Simulation summary

Compound	Space group	Case	Method	Remark	Result	experiment
CsAu₃SnSi₂Te₆	P3, #143	-	r2SCAN+rVV10	-	magnetic moment per atom 0.00 μB/atom	-
Li2MgHg	Fm-3m	-	r2SCAN	-	ρ(300 K) 10.4 μΩ·cm	-
SiS₂	P2₁/c, #14	-	r2SCAN+rVV10	-	V/N 22.9 Å³/atom	SiS2 (I-42d): volume 21.34 Å³/atom (diffraction)
CaCoIn₄	Pmma, #51	-	r2SCAN	-	ΔHf -0.24 eV per atom	-
KTeO₃	Fm-3m, #225	gap: G0W0	derived from HSE06, and from the Bethe-Salpeter equation (on r2SCAN's bands, from G0W0's gap), with any spin-orbit correction	-	first bright exciton energy with spin-orbit correction 2.08 eV	-
TiMn3B4	Pm	-	r2SCAN	the magnetic order is undecided	magnetic moment per atom 0.00 μB/atom	-
ZnGa₂SnP₄	I-4, #82	-	r2SCANh	-	V/N 21.3 Å³/atom	-
Ga₂Te₅	I4/m, #87	-	r2SCAN+rVV10	-	V/N 31.4 Å³/atom	-
Th₂Bi₃Te	P4mm, #99	-	r2SCAN+rVV10	-	V/N 31.5 Å³/atom	-
SiP (6 0 -1) surface	C2/m, #12	-	r2SCAN	-	surface formation energy 0.82 J/m²	-
Ta₂Nb₂C₃S₂	P-3m1, #164	-	r2SCAN+D4, with independent particles	-	248 nm k value of the film 1.90; n_film(248 nm) 2.79	-
BeTi₂O₅	Cmcm, #63	-	TASK	-	calculated energy gap 3.32 eV	-
SrMg2N2	P-3m1	-	r2SCAN	-	elastic shear modulus 77 GPa; Young's modulus 185 GPa	-
AlSbO₄	Pbcn, #60	-	r2SCAN	-	percentage of the positive CTE contribution offset by negative-Grüneisen modes at 300 K (r2SCAN) 0.00 %; mean linear thermal expansion coefficient at 300 K within the full quasi-harmonic approximation (r2SCAN) 4.7 ppm/K	-
BaSe₃	P-42₁m, #113	temperature: 300	Boltzmann equation in r2SCAN+rVV10	-	r2SCAN BTE lattice thermal conductivity at 300 K, averaged over x, y and z 1.32 W/m-K; 300 K lattice thermal conductivity (LTC) in the lowest-κ direction from r2SCAN Boltzmann transport calculations 1.28 W/m-K; lattice thermal conductivity anisotropy ratio κ_max/κ_min at 300 K (BTE, r2SCAN) 1.05; r2SCAN Boltzmann-equation mean phonon linewidth relative to frequency at 300 K 2.84 %; wave-like tunneling fraction of the lattice thermal conductivity at 300 K from the Boltzmann transport equation with r2SCAN 7.04 %	thermal conductivity 1.07 W/(m K) (polycrystal, 295 K, total thermal conductivity of a semiconductor)
Gd₂Ta₂O₅N₂	I4₁22, #98	-	r2SCAN	-	elastic shear modulus 103 GPa; Young's modulus 260 GPa	-
Ru₂ZnIn₄Sn	P4₂/m, #84	temperature: 600, bands: hse06, carriers: holes, doping: 19	AMSET without the carriers' screening of phonons (r2SCAN's bands fitted to HSE06's, with spin-orbit coupling)	-	AMSET-calculated hole mobility μh at 600 K 73 cm²/(V s); μh (AMSET, 600 K, second-best axis) 66 cm²/(V s); relative contribution of polar optical phonons to hole scattering in the pure crystal at 600 K 97 %; polar optical phonon scattering rate of holes in the pure crystal at 600 K 49.5 per ps; hole mobility at p = 10¹⁹ cm⁻³ and 600 K (AMSET) 64 cm²/(V s); AMSET-predicted p-type electrical conductivity at a carrier density of 10¹⁹ cm⁻³ and T = 600 K 104 S/cm	-
Ni₂B (3 3 2) surface	I4/mcm, #140	spin polarization neglected	r2SCAN	-	surface formation energy 2.54 J/m²	-
Zr3TaO3NS4	P21	-	r2SCANh	-	ΔHf -2.40 eV per atom	-
Ba2SnSbO6	P4/mmm	-	r2SCAN+rVV10	-	elastic shear modulus 91 GPa; Young's modulus 228 GPa	-
AlGeP	P3m1	temperature: 300	r2SCAN	-	lattice thermal conductivity along the most conductive direction at 300 K (BTE, r2SCAN) 54.05 W/m-K; r2SCAN-BTE orientationally averaged lattice thermal conductivity at 300 K in the isotopically pure limit 49.71 W/m-K; relative weight of four-phonon processes in the scattering of heat-conducting phonons at 300 K (r2SCAN Boltzmann transport) 6.6 %; mean free path above which phonons carry half of the heat at 300 K (Boltzmann transport, r²SCAN) 163.9 nm; BTE-calculated LTC along the a axis at 300 K using r2SCAN 54.05 W/m-K; κph(300 K) parallel to b from the Peierls–Boltzmann equation at the r²SCAN level 54.05 W/m-K	-
ZnHfN2	Pna21	-	r2SCAN	-	elastic shear modulus 51 GPa; Young's modulus 137 GPa	-
NaErO₂ (0001) surface	R-3m, #166	-	r2SCAN	-	surface formation energy 0.96 J/m²	-
V₃B₇	C2/m, #12	-	r2SCAN	-	calculated density 4.75 g/cm^3; cohesive energy 6.43 eV per atom; D(EF) 0.256 per eV per atom	-